Computed values

When NaAgF2 (space group R-3m) is calculated with r²SCAN, the enthalpy of formation is -2.07 eV atom⁻¹.
We ran r²SCAN on Zn3Ta4O13 (space group P-1) and found that its net spin moment is 0.00 Bohr magnetons per atom.
We ran HSE06 on magnesium aluminum sulfide (Mg2Al2S5) (space group P-3m1) and found that its calculated E_gap is 2.97 eV.
In the lab, BeAl2O4 (Pnma) shows a bulk modulus of 242 GPa. When beryllium aluminum oxide (BeAl2O4) (space group R-3) is calculated with r²SCAN, the incompressibility is 173 GPa.
We ran HSE06 on Ag2BiF4I (space group P4/mmm) and found that its net spin moment is 0.00 Bohr magnetons per atom.
When Al2MgO4 (cubic spinel, Fd-3m) is measured, the highest zone-centre phonon is 768 cm⁻¹ (single crystal, confocal Raman). We ran r²SCAN on CaFe2O4-type Al2MgO4 (remark: without LO-TO splitting) and found that its top zone-centre optical mode is 862 cm⁻¹.
We ran r²SCAN on La6Ac2O10NF (space group P2/m) and found that its enthalpy of formation is -3.48 eV atom⁻¹.
When AlAsO6Si (space group P42nm) is calculated with r²SCAN, the net spin moment is 0.00 Bohr magnetons per atom.
When thallium copper cadmium fluoride (Tl4Cu3CdF12) (space group Im-3) is calculated with a learned potential, on slabs that it relaxed and DFT didn't, the area-weighted surface energy of the Wulff shape (MLIP-relaxed slabs, no DFT relaxation) is 0.48 J/m2, the surface area share of the dominant form in the equilibrium morphology (slabs relaxed by ML potential, not DFT) is 51 %, the flatness of the equilibrium crystal shape from slabs relaxed with a machine-learning potential rather than DFT is 1, the elongation of the equilibrium crystal shape from slabs relaxed with a machine-learned potential rather than DFT is 1 and the sphericity of the equilibrium crystal shape from slabs relaxed with a machine-learning potential rather than DFT is 0.93.
We ran r²SCAN on Ba4Ga6O13 (space group I-43m) and found that its calculated E_gap is 2.95 eV.
When BaBeTe2 (space group I4/mcm) is calculated with r²SCAN+rVV10, the ρ_calc is 5.71 g/cm³, the energy relative to the most stable decomposition products is 157 meV atom⁻¹ and the crystal binding energy relative to isolated atoms is 3.91 eV atom⁻¹.
We ran r²SCAN+rVV10 on the (111) surface plane of cesium lanthanum fluoride (Cs3LaF6) (space group Ia-3) and found that its valence band maximum below the vacuum level is 7.06 eV.